First-principles data

NbRu<sub>3</sub>Al<sub>2</sub> (space group No. 164)
functional: DFT-PBEsol
E<sub>f</sub>: -0.63 eV atom⁻¹

Ti2TaAl5 (space group P4/mmm)
functional: DFT-PBE
remark: doubtful: it includes the strain energy of another functional's geometry
E<sub>f</sub>: -0.36 eV atom⁻¹

Mg<sub>2</sub>FeH<sub>6</sub> (space group No. 225)
functional: DFT (LDA)
remark: doubtful: it includes the strain energy of another functional's geometry
E<sub>f</sub>: -0.56 eV atom⁻¹
lab value: formation enthalpy = -232.2 kJ/mol, or -0.2674 eV/atom

MgRu<sub>2</sub> (space group No. 227)
functional: PW91
E<sub>f</sub>: 0.15 eV atom⁻¹

ordered AlP<sub>0.5</sub>As<sub>0.5</sub> (space group No. 115)
functional: DFT-PBEsol
E<sub>f</sub>: -0.50 eV atom⁻¹

Hg2ZnTe3 (space group I-4m2)
functional: LAK
E<sub>f</sub>: -0.21 eV atom⁻¹

B2 YIr (space group No. 221)
functional: LAK
E<sub>f</sub>: -0.96 eV atom⁻¹
lab value: formation enthalpy = -132 kJ/mol (powder, direct synthesis calorimetry at 1473 K)

Li<sub>4</sub>Zn<sub>4</sub>PN<sub>3</sub> (space group No. 215)
functional: DFT-PBEsol
E<sub>f</sub>: -0.31 eV atom⁻¹

HfZr<sub>2</sub>CN<sub>2</sub> (space group No. 156)
functional: DFT-PBE
E<sub>f</sub>: -1.53 eV atom⁻¹

TaNbMoP<sub>3</sub> (space group No. 174)
functional: DFT-PBEsol
E<sub>f</sub>: -0.96 eV atom⁻¹

Si<sub>2</sub>N<sub>2</sub>O (space group No. 36)
functional: revPBE
remark: doubtful: it includes the strain energy of another functional's geometry
E<sub>f</sub>: -1.61 eV atom⁻¹
lab value: formation enthalpy = -888 kJ/mol (powder, 298.15 K, Knudsen-cell mass spectrometry)

Y<sub>2</sub>MgB<sub>6</sub> (space group No. 166)
functional: DFT-PBE
E<sub>f</sub>: -0.40 eV atom⁻¹

ilmenite-type LiNbO<sub>3</sub> (space group No. 148)
functional: DFT-PBE
E<sub>f</sub>: -2.57 eV atom⁻¹
lab value: LiNbO3 (hexagonal, R3c): formation enthalpy = -1365.2 kJ/mol (298 K)

GaAl3As4 (space group P-43m)
functional: DFT-r2SCAN
remark: doubtful: it includes the strain energy of another functional's geometry
E<sub>f</sub>: -0.59 eV atom⁻¹

TaTi<sub>2</sub>B<sub>6</sub> (space group No. 166)
functional: PET-OMAD-S (machine-learned potential)
E<sub>f</sub>: -1.02 eV atom⁻¹

WTiC<sub>2</sub> (space group No. 115)
functional: DFT-PBE
E<sub>f</sub>: 0.02 eV atom⁻¹